Simulation summary

When LiIrPb2O6 (R3) is calculated with MACE-MPA-0 (machine-learned potential) (remark: doubtful: it relaxed to a cell whose proportions differ from the given one's by over 8%), the bulk modulus B is 44 GPa.

When TiNi6Ge6 (P6/mmm) is calculated with PET-OMat-S (machine-learned potential) (remark: without LO-TO splitting), the highest optical phonon frequency at Γ is 342 1/cm.

When LaNiO2 (R-3m) (same cell size and shape as GdNiO2) is calculated with PBEsol+SOC, the maximum site-projected spin moment is 0.813 μ_B and the maximum on-site orbital magnetic moment (absolute value) is 0.166 μ_B.

We ran rev-vdW-DF2 on AmOBr (P4/nmm) and found that its maximum site-projected spin moment is 6.010 μ_B.

We ran sX-LDA on Tl2TeCl4I2 (I4/m) and found that its calculated energy band gap is 2.1 eV.

We ran r2SCAN on Cs2Rb2NiPdSe4 (Pmm2) and found that its CBM effective mass is 0.78 m₀.

We ran r2SCAN on GaAl4N2P3 (I-4m2) (remark: doubtful: the gap is so narrow that the bands may be inverted) and found that its harmonic mean of the directional hole effective masses is 0.320 m₀.

We ran PBEsol on CoCu3Al4 (P4/mmm) and found that its formation energy is -0.3 eV atom⁻¹.

When Ta2Al (P42/mnm) is measured, the formation enthalpy is -34.2 kJ/mol (298 K, Knudsen effusion mass spectrometry). When Ta2Al (I4/mmm) is calculated with HSE06, the formation energy is -0.2 eV atom⁻¹.

When CsCl-type CoSi (Pm-3m) (spins alternating (001) planes) is calculated with HSE06, the magnetic moment per atom is 0.0 μB per atom.

We ran HISS on Ca3ZnO (Pm-3m) ((110)-plane biaxial strain: +2%) and found that its DOS near E_F (about ±0.2 eV) is 0.406 states/eV per atom, its strain energy is 5.111 meV/atom and its direction-averaged in-plane stress σ_ip (positive for tension) is 1.928 GPa.

Experimentally, InSb (F-43m) at ambient pressure has a volume of 34.12 Å³/atom (diffraction). When InSb (Cmcm) (under 4 GPa pressure) is calculated with r2SCAN, the volume is 26 A^3/atom.

We ran PBEsol on BaAgAsS4 (I-4) (remark: doubtful: it relaxed to a cell whose proportions differ from the given one's by over 8%) and found that its formation energy is -0.6 eV atom⁻¹.

We ran TPSS on Sn2GeS6 (P-3m1) and found that its CBM effective mass is 0.50 m₀.

We ran rev-vdW-DF2 on Au2As2SeS (Pc) and found that its volume is 23 A^3/atom.

We ran rev-vdW-DF2 on HfTe2 (P63mc) (-0.8% biaxial strain in the (0001) plane) and found that its volume is 30 A^3/atom.

When NaGaW2O8 (P-3m1) is calculated with r²SCAN+rVV10, the median optical transition energy is 8.634 eV.

When LaZr2Ir2 (I4/mmm) is calculated with PET-OMat-S (machine-learned potential), the lowest zone-center optical phonon frequency (negative if imaginary) is 66.12 1/cm.

When BaSr3O8 (Fmmm) is calculated with vdW-DF, the volume is 17 A^3/atom.

We ran revM06 on LiCd2GaTe4 (I-4) and found that its calculated smallest valence-to-conduction band gap at the same k-point is 3.234 eV.

We ran HSE06 on K2TeCl4I2 (I4/m) and found that its CBM effective mass is 0.70 m₀.

When NiAu8 (I4/mmm) is calculated with PBEsol, the DOS near E_F (about ±0.2 eV) is 0.397 states/eV per atom.

We ran r2SCAN on Nb2ZrTaW4Si4 (Amm2) and found that its D_calc is 11.65 g/cm^3, its mean nearest-neighbor separation is 2.571 angstrom, its unit-cell parameter a is 8.703 angstrom, its lattice parameter b is 5.053 angstrom, its unit-cell edge length c is 8.466 angstrom and its ⟨d_NN⟩ (Nb site, 15-fold coordination) is 2.984 angstrom.

When BaZnSi (P63/mmc) (+2.4% (10-10) biaxial strain, out-of-plane dimension fixed) is calculated with MVS, the DOS near E_F (about ±0.2 eV) is 0.204 states/eV per atom.